DFT results

According to r2SCAN, TaCo$_6$Ni in P4/mmm has a density of 10.81 g/cm³, an energy above the convex hull of competing phases of 61 meV atom⁻¹, a cohesive energy of 5.16 eV/atom and an electronic density of states at the Fermi level N(E$_F$) of 0.56 per eV per atom.
At the r2SCAN+rVV10 level, HgGa$_2$S$_2$ in P-3m1 shows an atomic volume of 22.2 Å³ per atom.
At the r2SCAN+rVV10 level, Pd$_2$Au$_2$MoTe$_5$ in P4/mmm shows a largest site-resolved magnetic moment of 2.06 Bohr magnetons, a μ_0M_s of 0.11 T, an absolute value of the spin polarization at E$_F$ of 21 % and an energy gain of the FM state over the most stable alternative spin configuration of 4 meV per magnetic atom.
According to r2SCAN, the (010) surface of B4C in Cm has an ionisation energy of 5.53 eV.
In experiments on TlGaSe2 (I4/mcm), the volume is 26.01 Å³/atom (diffraction). According to r2SCAN+rVV10, TlGaSe2 in C2/m has an atomic volume of 27.7 Å³ per atom.
According to r2SCAN+U, CuFeRh$_2$O$_5$ in P6$_3$/mmc has a theoretical VBM–CBM gap of 0.77 eV.
According to r2SCAN+rVV10, CuCoSe$_2$ in I-42d has a formation energy of -0.22 eV/atom.
Experimentally, MnS2 (Pa-3) has a volume of 18.76 Å³/atom (diffraction). According to r2SCAN+rVV10, MnS2 in Pnnm has an atomic volume of 17.2 Å³ per atom.
According to HSE06, Si2O3NH in R3m has a theoretical smallest direct gap of 6.60 eV.
According to r2SCAN, the ZrNb$_2$Fe$_4$Co(12-32) surface in R3m has a surface energy γ of 2.51 J/m².
According to r2SCAN+U, LiMnOsTcO$_6$ in C2 has a density of 7.14 g/cm³ and an energy above the convex hull of competing phases of 62 meV atom⁻¹.
According to r2SCAN+rVV10, BiInTeSe in R-3m has a magnetic moment of 0.00 μB per atom.
At the r2SCAN level, Ti3VNi2 in Fd-3m (remark: the magnetic order is undecided) shows a magnetic moment of 0.45 μB per atom.
At the r2SCAN level, the MgVSiO$_4$(110) surface in Imma shows an ionisation energy of 4.51 eV.
At the r2SCAN+rVV10 level, Hg$_2$ZnS$_3$ in Cmc2$_1$ shows a magnetic moment of 0.00 μB per atom.
At the r2SCAN+rVV10 level, In$_2$SiTe$_5$ in P-1 (no spin) shows an atomic volume of 39.6 Å³ per atom.